DFT results

TiTaO4 (I-4m2, No. 119), -1% strain applied along the [100] axis
functional: DFT-PBE
lattice constant c: 9.927 Å
ρ_calc: 6.369 g/cm³
average nearest-neighbour interatomic distance: 1.995 Å
shortest center-to-vertex distance in the O coordination polyhedron: 1.984 Å
maximum first-shell bond length around oxygen: 2.119 Å
mean transverse strain ε_trans: 0.510 %

HfV4C3 (P63/mmc), -1% uniaxial strain along [0001]
functional: DFT-r2SCAN
mean transverse strain ε_trans: 0.229 %

V2NbW2C5 (R-3m, No. 166), at a pressure of 10 GPa
functional: MS2
average DOS within approximately ±0.2 eV of the Fermi level: 0.419 states/eV per atom

NaCl-type GaAs
functional: GFN1-xTB (tight binding)
V/N: 20 Å³/atom
measured: GaAs (F-43m): volume = 22.59 Å³/atom (diffraction)

NiZnO2 (P-4m2, No. 115)
functional: AM05
remark: not the ground state
net magnetization: 0.0 μB per atom

Ni2Cl3Br (C2/m, No. 12), +3% (001) biaxial strain
functional: DFT (LDA)
remark: doubtful
effective mass of electrons: 1.22 m_e

orthorhombic NiGe (Pnma), +4.5% shear strain between [001] and [100]
functional: DFT-PBEsol
average nearest-neighbour interatomic distance: 2.325 Å
shortest center-to-vertex distance in the Ge coordination polyhedron: 2.291 Å
maximum first-shell bond length around germanium: 2.541 Å

NaZn2 (P6/mmm)
functional: DFT-PBEsol
remark: without LO-TO splitting
highest optical phonon frequency at Γ: 201 cm⁻¹

high quartz (SiO2)
functional: RPBE
effective mass of electrons: 0.52 m_e
measured: SiO2 (amorphous): electron mass = 0.5 m_e (film, tunnelling effective mass, thermally grown thin oxide, Fowler-Nordheim tunnelling)

LuAgMnO4 (Pbcm, No. 57)
functional: PBE+U
net magnetization: 0.4 μB per atom

Ni3Sb2PBr (C2), +2.25% uniaxial strain along [100]
functional: DFT-PBEsol
maximum first-shell bond length around bromine: 2.417 Å

HfZrW2Mo2 (Imm2, No. 44), at a pressure of 9 GPa
functional: DFT-r2SCAN
V/N: 18 Å³/atom

HfMoO4 (Cmmm, No. 65)
functional: MACE-MPA-0 (machine-learned potential)
V/N: 13 Å³/atom

Ni6SbS2 (I4mm, No. 107)
functional: WC
ΔEf: -0.2 eV/atom

Sn2GeSiO8 (Cmmm, No. 65), -0.5% (010) biaxial strain
functional: DFT-PBEsol
maximum first-shell bond length around oxygen: 2.081 Å
ε⊥ (normal to the (010) plane): 0.124 %

NbWS2Se2 (P-6m2, No. 187), +1% (0001) biaxial strain
functional: GFN1-xTB (tight binding)
V/N: 18 Å³/atom

ScInAlN3 (P3m1)
functional: optB88-vdW
elastic stiffness c33: 412.1 GPa
elastic stiffness c44: 103.4 GPa

Pb3HfNb2O9 (Cmmm), +1% biaxial strain in the (001) plane, other dimensions held
functional: DFT-r2SCAN
calculated VBM–CBM gap: 0.0 eV

MgNi2Si (P63/mmc)
functional: SevenNet-l3i5 (machine-learned potential)
elastic stiffness c44: 51.65 GPa
ν (Hill average): 0.286
polycrystalline longitudinal elastic wave velocity vl: 5.952 km/s
transverse elastic wave velocity in the polycrystal: 3.256 km/s
elastic Debye temperature θD: 455.6 K

cubic BaSnO3
functional: DFT-PBEsol
elastic Debye temperature θD: 502.4 K
measured: Debye temperature = 522 K (cubic, ceramic, from elastic constants)

Ga2TeSe (P3m1, No. 156), -0.8% (0001) biaxial strain
functional: MACE-MPA-0+D3(BJ) (machine-learned potential)
lowest optical phonon frequency at Γ (imaginary shown as negative): 23.00 cm⁻¹

Zr2SiN4 (R3m, No. 160)
functional: SevenNet-0 (machine-learned potential)
remark: without LO-TO splitting
highest optical phonon frequency at Γ: 833 cm⁻¹

RuNiGe2 (P21, No. 4), +1.5% (010) biaxial strain
functional: AM05
remark: doubtful: it includes the strain energy of another functional's geometry
total energy per atom referenced to zero strain: 13.14 meV/atom

Ca3CdO4 (Cmmm, No. 65), ε = -1.5% along [100], all other strain components zero
functional: DFT-r2SCAN
total energy per atom referenced to zero strain: 2.415 meV/atom
uniaxial stress (+ tensile, − compressive): -3.401 GPa

VMoCo2Si2 (Pmn21, No. 31), +1.5% (001) biaxial strain
functional: PET-MAD-S 1.6 (machine-learned potential)
total energy per atom referenced to zero strain: 6.813 meV/atom
mean in-plane stress (negative in compression): 5.931 GPa

Mg3ZnO4 (Pm-3m)
functional: PBEsol+D3(BJ)
V/N: 9 Å³/atom

Co2ZrSnH6 (Amm2, No. 38)
functional: DFT-PBEsol
net magnetization: 0.0 μB per atom

B1 MgS
functional: DFT-PBEsol
remark: without LO-TO splitting
highest optical phonon frequency at Γ: 255 cm⁻¹
measured: highest zone-centre phonon = 240 cm⁻¹ (infrared spectroscopy)

ScCrO3 (R3c, No. 161), without spin polarization
functional: DFT-PBE
lattice parameter a: 5.113 Å
lattice constant c: 13.81 Å
ρ_calc: 4.619 g/cm³
average nearest-neighbour interatomic distance: 1.969 Å

Sr2CrReO6 (Fm-3m), -3.6% biaxial strain in the (111) plane
functional: SevenNet-0 (machine-learned potential)
total energy per atom referenced to zero strain: 23.95 meV/atom
mean in-plane stress (negative in compression): -9.043 GPa

Ti4CN3 (C2/m, No. 12), -0.8% strain applied along the [100] axis
functional: PET-OMat-S (machine-learned potential)
total energy per atom referenced to zero strain: 0.793 meV/atom
uniaxial stress (+ tensile, − compressive): -3.253 GPa

SiGe (Imm2), -0.8% uniaxial strain along [100]
functional: GFN1-xTB (tight binding)
total energy per atom referenced to zero strain: 0.498 meV/atom
uniaxial stress (+ tensile, − compressive): -0.870 GPa